- KYPt2As2 [Pmm2]: DFT (PBE) mean atomic volume 22.5 Å3/atom
- InSe [I4/mcm], -1% uniaxial strain along [001]: DFT (PBEsol) mean atomic volume 26.3 Å3/atom
- Co1 Mn1 Te2 [Pmma, No. 51]: SevenNet-l3i5 (machine-learned potential) mean atomic volume 17.5 Å3/atom
- Tl2N2O3S3 [Pm]: DFT (PBEsol) mean atomic volume 19.6 Å3/atom
- Cs1 K1 Mg1 Se2 [P-4m2, No. 115]: PET-OMat-S+D3(BJ) (machine-learned potential) mean atomic volume 33.5 Å3/atom
- In [P6/mmm]: PET-MAD-S 1.6 (machine-learned potential) mean atomic volume 26.3 Å3/atom [lab value: In (I4/mmm): volume 26.02 Å³/atom (diffraction)]
- GdVO4 [I41/amd], -1% biaxial strain in the (110) plane: PET-OMat-S (machine-learned potential) mean atomic volume 14.1 Å3/atom [lab value: unstrained GdVO4 (I41/amd): volume 13.86 Å³/atom (293 K, diffraction)]
- Ge5 P8 Si1 [Pm, No. 6]: PET-OMAD-S (machine-learned potential) mean atomic volume 22.1 Å3/atom
- Co1 Fe2 Ni1 [P4/mmm, No. 123], -2.25% uniaxial strain along [100]: PET-OMat-S (machine-learned potential) mean atomic volume 11.3 Å3/atom
- CuAu-I AlGaAs2: DFT (PBE) mean atomic volume 23.7 Å3/atom
- Si1 V1 [Pnma, No. 62]: DFT (r2SCAN) mean atomic volume 13.0 Å3/atom
- Ag1 Li3 Ni3 O8 [R-3m, No. 166], +1% biaxial strain in the (0001) plane: SevenNet-l3i5 (machine-learned potential) mean atomic volume 10.1 Å3/atom
- Hg5 Se4 Te1 [I-4m2, No. 119]: PET-OMat-S (machine-learned potential) mean atomic volume 32.0 Å3/atom
- BaPd2As2 [P4/mmm]: PBE+U mean atomic volume 22.5 Å3/atom
- Bi2 Fe1 O6 Ru1 [R3, No. 146], +2% biaxial strain in the (0001) plane: DFT (PBEsol) mean atomic volume 12.2 Å3/atom
- 2H-CuGaO2 [P63/mmc]: DFT (LDA) mean atomic volume 10.8 Å3/atom [lab value: CuGaO2 (R-3m): volume 11.32 Å³/atom (diffraction)]
- HgZn5Se2Te4 [P3m1]: DFT (PBEsol) mean atomic volume 27.2 Å3/atom
- Al1 In1 Sb2 [Ima2, No. 46]: PET-OMat-S (machine-learned potential) mean atomic volume 33.2 Å3/atom
- CdSn5O6 [Cm], -1.5% uniaxial strain along [100]: DFT (LDA) mean atomic volume 16.5 Å3/atom
- antifluorite diiridium phosphide: DFT (PBEsol) mean atomic volume 14.1 Å3/atom [lab value: volume 14.19 Å³/atom (diffraction)]
- HfSn3O8 [I-42m]: SevenNet-l3i5 (machine-learned potential) mean atomic volume 11.8 Å3/atom
- ZnGeN2 [R-3m]: DFT (PBEsol) mean atomic volume 9.5 Å3/atom [lab value: ZnGeN2 (Pna21): volume 11.40 Å³/atom (diffraction)]
- wurtzite ZnSe [P63mc], -0.75% biaxial strain in the (0001) plane: Stillinger-Weber (force field) mean atomic volume 22.6 Å3/atom [lab value: unstrained ZnSe (P63mc): volume 22.39 Å³/atom (diffraction)]
- rock-salt zirconium nitride: DFT (PBE) mean atomic volume 12.1 Å3/atom [lab value: volume 11.99 Å³/atom (diffraction)]
- HfSiO4 [C2], at 4 GPa: DFT (PBEsol) mean atomic volume 13.7 Å3/atom [lab value: HfSiO4 (I41/amd) at ambient pressure: volume 10.73 Å³/atom (diffraction)]
- titanium aluminide [P3m1, No. 156]: DFT (PBEsol) mean atomic volume 16.3 Å3/atom
- Bi2 Co1 Mn1 V2 [R3m, No. 160]: DFT (PBE) mean atomic volume 17.7 Å3/atom
- Cu2 P2 Si1 [Pmmm, No. 47], at 5 GPa: DFT (PBE) mean atomic volume 14.7 Å3/atom
- Al [Fm-3m]: EAM (force field) mean atomic volume 16.6 Å3/atom [lab value: volume 16.41 Å³/atom (diffraction)]
- Co1 Ni1 Si4 [P4/mmm, No. 123], +1.5% biaxial strain in the (001) plane: GFN1-xTB (tight binding) mean atomic volume 14.3 Å3/atom
- Cr1 N6 Nb3 Ti2 [Cm, No. 8]: PET-OMat-S (machine-learned potential) mean atomic volume 10.2 Å3/atom
- N2 Pb1 V1 [R-3m, No. 166]: PET-OMat-S (machine-learned potential) mean atomic volume 13.0 Å3/atom